First-principles data

orthorhombic perovskite barium titanate, (100) plane strained biaxially by +2.4%
functional: revPBE
volume: 14.3 Å³ per atom
experiment: unstrained BaTiO3 (Amm2): volume 12.85 Å³/atom (diffraction)

LaBiAl2O6 (space group R32)
functional: PET-OMAD-S (machine-learned potential)
volume: 10.9 Å³ per atom

PbCd2I6 (space group R3m, no. 160)
functional: MACE-MPA-0+D3(BJ) (machine-learned potential)
volume: 37.1 Å³ per atom

ScTaO4 (space group P-4m2)
functional: DFT (PBEsol)
volume: 10.4 Å³ per atom

GeSi5N8 (space group Pm, no. 6)
functional: GFN1-xTB (tight binding)
volume: 11.6 Å³ per atom

Ni4CuSn5 (space group P4/m, no. 83)
functional: DFT (PBEsol)
volume: 16.3 Å³ per atom

MoPt5 (space group Cm, no. 8)
functional: PET-OMat-S (machine-learned potential)
volume: 15.6 Å³ per atom

TiRu2IrO8 (space group P2/m, no. 10)
functional: SevenNet-0 (machine-learned potential)
volume: 10.8 Å³ per atom

HfSnS4 (space group P-3m1, no. 164), pressure: 2 GPa
functional: CHGNet 0.3.0+D3(BJ) (machine-learned potential)
volume: 20.8 Å³ per atom

hafnium nitride (space group P6_3/mmc, no. 194)
functional: CHGNet 0.3.0 (machine-learned potential)
volume: 11.7 Å³ per atom
experiment: HfN (Fm-3m): volume 11.53 Å³/atom (diffraction)

SnMoS2Se2 (space group P3m1, no. 156)
functional: optB88-vdW
volume: 22.3 Å³ per atom

CsLaZr2Se6 (space group P-6m2, no. 187)
functional: DFT (PBEsol)
volume: 26.4 Å³ per atom

SiGe (space group P6_3/mmc, no. 194)
functional: DFT-LDA
volume: 17.2 Å³ per atom

B3As2Sb (space group P3m1, no. 156), under uniaxial strain of -2.4% in the [0001] direction
functional: DFT (PBE)
volume: 15.1 Å³ per atom

Sr3AsSb (space group Pm-3m), at 1.5 GPa
functional: BLYP
volume: 39.5 Å³ per atom

Li2BeSiO4 (space group Pc)
functional: optB88-vdW
volume: 9.0 Å³ per atom
experiment: volume 8.88 Å³/atom (diffraction)